Computed values

| crystal | space group | case | lab value | functional | remark | result |
|---|---|---|---|---|---|---|
| Ni₂Sr₂CP₂ | C2/m, no. 12 | - | - | DFT-PBEsol | - | average DOS within approximately ±0.2 eV of the Fermi level 0.460 states/eV per atom |
| Pd₂CrO₆ | C2/m, no. 12 | treated as non-magnetic | - | r2SCAN+rVV10 | - | mean atomic volume 11 Å3/atom |
| RbCrTeO6 | P312 | at 10 GPa | - | mBJ | - | maximum local spin moment 0.916 μ_B |
| RhLaH₆ | R3̄m, no. 166 | - | - | r2SCAN+rVV10 | doubtful | electron band mass 0.57 m₀ |
| Ga₇N₃P₃As | Imm2, no. 44 | - | - | DFT-PBEsol | - | mean atomic volume 16 Å3/atom |
| Ni₄BSi | P4/mmm, no. 123 | - | - | DFT-HSE06 | - | mean atomic volume 11 Å3/atom |
| Hf2MoWO10 | Pm | -0.5% biaxial strain in the (001) plane | - | DFT-PBEsol | doubtful | hole effective mass mh* harmonically averaged over directions 2.565 m₀ |
| Cu₃TiZr₂ | P4/mmm, no. 123 | - | - | optPBE-vdW | doubtful: it includes the strain energy of another functional's geometry | formation energy from the elements -0.1 eV/atom |
| carbon dioxide (CO₂) | Pbcn, no. 60 | - | - | HSE06+D3 | - | electron band mass 0.71 m₀ |
| TlBa₂O₃F | P4/nmm, no. 129 | - | - | DFT-r2SCAN | - | hole effective mass mh* harmonically averaged over directions 0.779 m₀ |
| Sc2Se2Te | R3m | - | - | rVV10 | - | hole effective mass mh* harmonically averaged over directions 0.413 m₀; GH 20.53 GPa; modulus of elasticity (Hill average) 51.65 GPa; C11 88.29 GPa; C12 23.63 GPa |
| chromium ditelluride (CrTe₂) | Pnnm, no. 58 | biaxially strained by +1% in the (001) plane | unstrained CrTe2 (P-3m1): saturation moment per atom = 0.7 μB (magnetisation) | OFR2 | not the ground state | magnetization M 0.0 Bohr magnetons per atom |
| Sr2Au4AgSn3 | P-4m2 | +2% biaxial strain in the (001) plane | - | DFT-HSE06 | - | calculated VBM–CBM gap 0.0 eV |
| Pt₆CrV | P4/mmm, no. 123 | ε_biax = +1.5% in the (001) plane, all other strains zero | - | DFT-r2SCAN | - | magnetization M 0.5 Bohr magnetons per atom |
| GaScYLaC | Pmmm, no. 47 | - | - | DFT-PBEsol | - | calculated VBM–CBM gap 0.0 eV |
| HgSrBaSi | F4̄3m, no. 216 | - | - | DFT-PBEsol | - | mean atomic volume 31 Å3/atom |